Computed values

We ran PET-OMat-S (machine-learned potential) on Sc2ZrPdPt2 (C2/c, No. 15) and found that its K0 is 129 GPa.
When Ti2W5 (R-3m) is calculated with PET-OMAD-S (machine-learned potential), the average volume per atom is 15.6 Å3/atom.
When InGaSbAs (Cc, No. 9) is calculated with r2SCAN, the calculated bandgap energy is 0.20 eV.
We ran BEEF-vdW on La2Pd2ZnHgGa4 (C222) (remark: doubtful: the cell and its end members may not have kept one structure) and found that its ΔH_mix relative to LaPdZnGa2 (I-4m2) and LaPdHgGa2 (I-4m2) is -5.355 meV/atom.
When NbRuIrCo (Pmmm, No. 47) (at a pressure of 6 GPa) is calculated with LDA (remark: without LO-TO splitting), the highest Γ-point phonon frequency is 234 1/cm.
We ran r2SCAN on SnSi6C (P-42m, No. 111) ((001) in-plane biaxial strain of +2.4%, no out-of-plane cell relaxation) and found that its elastic strain energy is 14.54 meV/atom and its half-trace of the in-plane stress tensor (compression negative) is 4.933 GPa.
When half-Heusler TiPtGe (under biaxial strain of +3% in the (110) plane) is calculated with optB86b-vdW, the elastic strain energy is 23.55 meV/atom and the half-trace of the in-plane stress tensor (compression negative) is 6.777 GPa.
When Ca6Si2O (Fm-3m, No. 225) is calculated with vdW-DF-cx (remark: doubtful: the gap is so narrow that the bands may be inverted), the electron effective mass m* is 0.08 m0.
When MgZnIn (F-43m, No. 216) is calculated with LDA, the D(E) averaged from about 0.4 eV below to about 0.4 eV above EF is 0.353 states/eV per atom.
When InGa3Te3Se (P3m1, No. 156) (under biaxial strain of +0.75% in the (0001) plane) is calculated with PET-OMat-S+D3(BJ) (machine-learned potential), the average volume per atom is 30.1 Å3/atom.
When rhombohedral potassium niobium oxide (R3m, No. 160) is calculated with SevenNet-0 (machine-learned potential), the heat of formation is -2.48 eV/atom. In the lab, KNbO3 (orthorhombic perovskite, Amm2) shows a formation enthalpy of -1336 kJ/mol, or -2.769 eV/atom (powder, 298 K, oxide melt solution calorimetry with thermochemical cycle).
When CaTe (F-43m) (at 1.5 GPa) is calculated with PET-OMat-S+D3(BJ) (machine-learned potential), the average volume per atom is 40.9 Å3/atom. Measurements on CaTe (Fm-3m) at ambient pressure find a volume of 31.93 Å³/atom (diffraction).